[GFN1-xTB (tight binding)] orthorhombic TiSi₃C₄ [No. 38] (remark: doubtful): reciprocal of the direction-averaged inverse hole effective mass = 3.480 m_e
[DFT (LDA)] tetragonal CoPt₃ [No. 139]: net magnetic moment μ = 0.67 μ_B/atom [expt.: Co0.25Pt0.75 (Pm-3m): saturation moment per atom = 0.61 μB]
[DFT-HSE06] monoclinic PbSnZn₂Te₄ [No. 12]: bulk modulus = 49 GPa
[DFT-HSE06] trigonal InAl₂PSb₂ [No. 156] (remark: doubtful: it includes the strain energy of another functional's geometry): formation energy from the elements = -0.26 eV/atom